DFT results

1. TiVW (P4/nmm, No. 129): AM05 mean atomic volume 14.9 Å³ per atom
2. Zr₆MoSn (Pm3̄, No. 200): optB88-vdW mean atomic volume 21.5 Å³ per atom
3. ZrAgAl (P6̄m2, No. 187), ε_[0001] = +1.5%, uniaxial: BLYP mean atomic volume 19.9 Å³ per atom
4. Y2IrSi2 (P4/mbm): r²SCAN+rVV10 mean atomic volume 18.8 Å³ per atom
5. MgTi₂O₄ (Cmcm, No. 63): HSE06 hybrid DFT mean atomic volume 9.7 Å³ per atom
6. CuO (P4₂/mmc, No. 131), biaxially strained by +1.5% in the (100) plane: r²SCAN+rVV10 mean atomic volume 10.8 Å³ per atom; vs observed: unstrained CuO (C2/c): volume 10.13 Å³/atom (diffraction)
7. LaRu₂GeP (I4mm, No. 107): DFT (PBEsol) mean atomic volume 17.4 Å³ per atom
8. MgAg2Cu (I4/mmm), -2.4% biaxial strain in the (110) plane: r2SCAN meta-GGA mean atomic volume 15.6 Å³ per atom